Computed values

Task: estimate the DFT-PBEsol result for a (110)-oriented surface of Ti-Ru-Al compound TiRu2Al (P4/mmm) (4.3 Å film).
Answer: calculated E_gap 0.00 eV

Task: estimate the HSE06@PBE result for Sb2SeTe2 (R3m).
Answer: calculated E_gap 0.22 eV
In the lab, Sb2SeTe2 (alloy, R-3m) shows a band gap of 0.24 eV (300 K, infrared transmission).

Task: estimate the DFT-PBE result for TiNbGe4 (Amm2).
Answer: lattice constant a 3.748 Å, b 3.709 Å and c lattice constant 14.40 Å

Q: What does DFT-PBEsol give for CsKGe2I6 (R3m)?
A: The average volume per atom is 40.4 A^3/atom.

Task: estimate the MACE-MPA-0+D3(BJ) (machine-learned potential) result for the (11-20) surface of MgPbO3 (R3c) (10.8 Å film).
Answer: surface energy per unit area 1.38 J/m²

Q: What does DFT (LDA) give for Co2NiRhAg4Cu8 (P4mm) (remark: doubtful: it includes the strain energy of another functional's geometry)?
A: The alloy formation enthalpy from the P4/nmm parent compounds CoNiAg2Cu4 and CoRhAg2Cu4 is 3.216 meV per atom.

Q: What does PET-MAD-S 1.6 (machine-learned potential) give for thorium diantimonide(100) (P4/nmm) (4.4 Å film)?
A: The surface energy per unit area is 0.81 J/m².

Task: estimate the PBE+D3(BJ) result for a 2D sheet of 6R-tantalum disulfide (R3m) (1 layer).
Answer: DOS near EF (about ±0.2 eV) 0.489 states/eV per atom

Task: estimate the DFT-r2SCAN result for substitutional iron on the aluminum site (site 2 of 2) in Al3BN4 (Cmc21) (1 in 18).
Answer: lattice constant a 6.016 Å, b 10.34 Å, c lattice constant 4.733 Å, mean distance between the dopant and its 4 nearest neighbours 1.933 Å and volumetric strain based on volume per atom 0.413 %

Q: What does DFT-PBEsol give for a (11-20)-oriented surface of TaVC (tantalum vanadium carbide) (P3m1) (4.5 Å film)?
A: The mean nearest-neighbour (NN) spacing is 2.009 Å, the slab thickness between the outermost nuclei is 2.990 Å and the minimum atomic pair distance r_min is 1.947 Å.

Task: estimate the PBE0@PBE result for a 2D sheet of TaSeSI2.
Answer: calculated E_gap 2.85 eV

Q: What does optB88-vdW give for wolframite indium tantalate(001) (7.8 Å film) (remark: doubtful: it includes the strain energy of another functional's geometry)?
A: The surface energy per unit area is 1.66 J/m².

Task: estimate the DFT (LDA) result for a (11-20)-oriented surface of In2GaAs3 (indium gallium arsenide) (P3m1) (6.4 Å film).
Answer: surface energy per unit area 0.68 J/m²

Q: What does rev-vdW-DF2 give for CoBi2Se4 (R-3m)?
A: The net spin moment is 0.14 μB/atom.

Q: What does DFT-r2SCAN give for substitutional silicon on the carbon site in hafnium indium carbide MAX phase (1 in 8)?
A: The substitution energy is 3.27 eV.

Q: What does PBE+D3(BJ) give for Bi substituting for Te in NbReS3Te (P3m1) (1 in 4)?
A: The lattice constant a is 3.286 Å, the c lattice constant is 12.13 Å, the mean distance between the dopant and its 3 nearest neighbours is 2.927 Å and the volumetric strain based on volume per atom is 0.839 %.

Task: estimate the DFT (LDA) result for a (110)-oriented surface of Ti-Ru-Ni-Al compound TiRuNiAl (P4mm) (6.5 Å film).
Answer: vacuum work function 4.56 eV

Q: What does mBJ give for neutral interstitial hydrogen in aluminum nitride (36-atom cell)?
A: The total magnetization of the cell is 1 Bohr magnetons and the maximum site-projected spin moment is 0.376 Bohr magnetons.

Q: What does HSE03 give for Ge2BiSbS5 (Cm) (remark: doubtful: it includes the strain energy of another functional's geometry)?
A: The alloy formation enthalpy from the Cm parent compounds Ge2Sb2S5 and Ge2Bi2S5 is -0.055 meV per atom.

Q: What does DFT-r2SCAN give for substitutional tungsten on the titanium site in ZrTiC2 (zirconium titanium carbide) (R-3m) (25% W)?
A: The DOS near EF (about ±0.4 eV) is 0.235 states/eV per atom.

Task: estimate the PW91 result for Mg2SnSiN4 (I-4) (remark: doubtful: it includes the strain energy of another functional's geometry).
Answer: formation enthalpy -0.87 eV/atom

Q: What does rev-vdW-DF2 give for a (10-10)-oriented surface of AlInO3 (aluminum indium oxide) (P63/mmc) (8.5 Å film)?
A: The electron affinity is 4.54 eV.

Task: estimate the PET-OMat-S (machine-learned potential) result for In3Ga2PAs4 (R3m).
Answer: Hill shear modulus 28.38 GPa, Hill Young's modulus EH 72.07 GPa, single-crystal elastic constant C11 94.25 GPa, single-crystal elastic constant C12 32.65 GPa, single-crystal elastic constant C13 27.55 GPa and single-crystal elastic constant C33 105.5 GPa

Q: What does SevenNet-0+D3(BJ) (machine-learned potential) give for P substituting for Se (next to 3 Bi) in Bi3Sb3Se4Te5 (P1) (1 in 8)?
A: The substitution energy is 1.31 eV.

Q: What does DFT-PBEsol give for 6H-zinc sulfide (P63mc)?
A: The lattice constant a is 3.788 Å and the c lattice constant is 18.58 Å.
In the lab, it shows a = 3.82, c = 18.72 Å (6H).

Q: What does DFT-PBE give for LaAlNb2O8 (lanthanum aluminum niobium oxide) (Cm)?
A: The formation enthalpy is -2.85 eV/atom.

Task: estimate the DFT-PBEsol result for neutral interstitial hydrogen in TiWMoC2 (titanium tungsten molybdenum carbide) (R3m) (35-atom cell).
Answer: DOS near EF (about ±0.4 eV) 0.549 states/eV per atom

Task: estimate the DFT-PBE result for aluminum antimonide(110) (4.4 Å film).
Answer: electron affinity 3.51 eV
In the lab, the (110) surface of AlSb (F-43m) shows an electron affinity of 3.6 eV ((110) face, photoelectric threshold minus the band gap).

Q: What does DFT-r2SCAN give for a neutral Sn-on-Si antisite (site 6 of 9) in SnSi9 (Cm) (30-atom cell)?
A: The calculated occupied-unoccupied gap is 0.145 eV.

Q: What does DFT (LDA) give for the (001) surface of In (I4/mmm) (6.8 Å film) (remark: doubtful: the k-mesh, or the interpolation on it, may be too coarse)?
A: The DOS near EF (about ±0.2 eV) is 0.440 states/eV per atom.

Task: estimate the DFT (LDA) result for hcp gold(0001) (P63/mmc) (12.2 Å film) (remark: doubtful: the k-mesh, or the interpolation on it, may be too coarse).
Answer: vacuum work function 5.68 eV
Experimentally, Au (Fm-3m) has a work function of 5.31 eV (photoelectric).

Task: estimate the MACE-MPA-0 (machine-learned potential) result for CdSn3O4 (cadmium tin oxide) (Amm2) (remark: doubtful: it includes the strain energy of another functional's geometry).
Answer: formation enthalpy -1.28 eV/atom